DFT results

| Formula | Symmetry | Case | lab value | Method | Remark | Result |
|---|---|---|---|---|---|---|
| LiCr3O8 | Pnnm | no spin | - | DFT-PBEsol | - | calculated bandgap energy 0.00 eV |
| CuF<sub>5</sub>FeRb | No. 74 | - | - | PBE+U | - | formation energy -2.46 eV atom⁻¹ |
| 2H-SZn | - | [0001] axis strained uniaxially by +1.5% | unstrained SZn (F-43m): highest zone-centre phonon = 277 cm⁻¹ (Raman scattering at room temperature) | Stillinger-Weber (force field) | without LO-TO splitting | highest-frequency Γ mode without LO–TO splitting 473 1/cm |
| ordered Sn<sub>0.5</sub>Ge<sub>0.5</sub> | No. 186 | - | - | DFT-r2SCAN | - | lattice parameter along the a axis 4.317 angstrom; cell length c 7.119 angstrom; mass density 5.531 g/cm^3; average nearest-neighbor distance 2.649 angstrom |
| Ir3Co | Cmmm | +0.75% biaxial strain in the (001) plane | - | DFT-PBEsol | - | longest Co–X distance (X = first-shell neighbor) 2.674 angstrom; out-of-plane strain ε<sub>⊥</sub> for the (001) orientation -0.394 % |
| ordered Ga<sub>0.5</sub>Al<sub>0.5</sub>As | No. 26 | - | - | HSE06@PBE | - | calculated bandgap energy 1.75 eV |
| NV<sub>2</sub> | No. 141 | - | - | revPBE | - | density of states within about 0.2 eV of the Fermi energy 0.883 states/eV per atom |
| Cu<sub>2</sub>O | No. 224 | -1.2% biaxial strain parallel to (110) | - | rigid-ion Morse (force field) | - | total energy per atom referenced to zero strain 0.799 meV per atom; mean in-plane stress σ<sub>∥</sub> (positive = tensile) -0.801 GPa |
| O<sub>4</sub>SiTe | No. 65 | - | - | MACE-MPA-0+D3(BJ) (machine-learned potential) | - | volume per atom 11.0 Å3/atom |
| ordered AlP<sub>0.75</sub>As<sub>0.25</sub> | No. 121 | +1% biaxial strain parallel to (001) | - | rSCAN | - | calculated smallest direct gap 1.755 eV |
| Bi<sub>2</sub>Br<sub>2</sub>NbSb | No. 187 | same cell size and shape as SbNbBi<sub>2</sub>I<sub>2</sub> | - | PBE+D3(BJ) | - | density of states within about 0.2 eV of the Fermi energy 0.732 states/eV per atom |
| AlMn | No. 221 | - | AlMn (τ, P4/mmm): ordered moment = 1.94 μB (for Mn) | DFT-PBEsol | - | density of states within about 0.2 eV of the Fermi energy 0.998 states/eV per atom; Fermi-surface average of v<sub>F</sub> 2.644 10⁵ m/s; degree of spin polarisation around E<sub>F</sub> -82.19 %; maximum local spin moment 1.816 Bohr magnetons |
| CoNi<sub>3</sub>Si<sub>8</sub> | No. 221 | - | - | SevenNet-0 (machine-learned potential) | - | volume per atom 13.2 Å3/atom |
| CGe<sub>2</sub>Si | No. 156 | - | - | vdW-DF | doubtful: it relaxed to a cell whose proportions differ from the given one's by over 8% | formation energy 0.71 eV atom⁻¹ |
| YCoTeO6 | P-31c | - | - | PBE+U | - | maximum local spin moment 0.000 Bohr magnetons |
| AuF<sub>4</sub>Sb | No. 65 | - | - | r²SCAN+D3(BJ) | - | lattice parameter along the a axis 7.395 angstrom; b-axis length 7.944 angstrom; cell length c 3.646 angstrom; mass density 6.120 g/cm^3; average nearest-neighbor distance 2.216 angstrom |
| AlBNP | No. 187 | +0.75% biaxial strain parallel to (0001) | - | PET-OMat-S+D3(BJ) (machine-learned potential) | - | lowest ω<sub>opt</sub>(Γ) (< 0 if imaginary) 46.73 1/cm |
| CoGeLi<sub>2</sub>O<sub>4</sub> | No. 10 | [010] axis strained uniaxially by -1% | - | DFT-PBEsol | - | longest Ge–X distance (X = first-shell neighbor) 1.952 angstrom; mean strain normal to the load axis 0.243 % |
| In<sub>3</sub>SbSe<sub>6</sub> | - | two-dimensional crystal | - | r²SCAN+rVV10 | doubtful | CBM depth below vacuum 5.56 eV |
| ordered Ge<sub>1.5</sub>Sn<sub>1.5</sub>N<sub>4</sub> | No. 174 | - | - | DFT-r2SCAN | - | formation energy 0.07 eV atom⁻¹ |
| BiS<sub>3</sub>Sb | - | two-dimensional crystal, in-plane ε<sub>xx</sub> = ε<sub>yy</sub> = +3% | - | PBEsol+D3(BJ) | - | calculated smallest direct gap 1.083 eV |
| ordered In<sub>0.4</sub>Sc<sub>0.6</sub>N | No. 166 | same cell size and shape as Y<sub>2</sub>Sc<sub>3</sub>N<sub>5</sub> | - | DFT-PBEsol | - | calculated bandgap energy 0.61 eV |
| V<sub>3</sub>W | No. 225 | - | - | DFT-r2SCAN | - | volume per atom 13.9 Å3/atom |
| ordered Sn<sub>0.5</sub>Si<sub>0.5</sub>O<sub>2</sub> | No. 4 | - | - | rigid-ion Morse (force field) | doubtful: it relaxed to a cell whose proportions differ from the given one's by over 8% | B<sub>0</sub> 23 GPa |